Computed values

scheelite-type cesium pertechnetate / r²SCANh / formation energy from the elements -1.8 eV/atom
ordered Ba₀.₅Sr₀.₅Fe₂O₄ (P3̄1m) / r²SCAN+U / formation energy from the elements -2.2 eV/atom
Fr₂MnF₅ (C2) / r²SCAN+U+rVV10 / formation energy from the elements -3.0 eV/atom
K₂InH₂(BH₄) (P2₁/c) / r²SCAN / formation energy from the elements -0.3 eV/atom
TlMo₃O₈ (P3̄m1) / r²SCAN / formation energy from the elements -1.9 eV/atom
I₂O₅ (diiodine pentoxide) (C2/c) / r²SCAN+D4 / formation energy from the elements -0.2 eV/atom [observed: I2O5 (P21/c): formation enthalpy = -158.1 kJ/mol]
MoFeP (Pnma), non-spin-polarized / r²SCAN / formation energy from the elements -0.4 eV/atom
Na₂Mn₃Cl₈ (R3̄m) / HSE06 / formation energy from the elements -1.7 eV/atom
YVGe (I4/mmm) / r²SCAN / formation energy from the elements -0.6 eV/atom
Ni(SCN)₂ (nickel(II) thiocyanate) (C2/m) / r²SCAN+rVV10 / formation energy from the elements 0.1 eV/atom [observed: formation enthalpy = 22.8 kcal/mol (298 K)]
Fe₄O₅ (Cmcm) / r²SCAN / formation energy from the elements -1.5 eV/atom
OsO₃ (osmium trioxide) (Pm3̄m) / r²SCAN / formation energy from the elements -1.1 eV/atom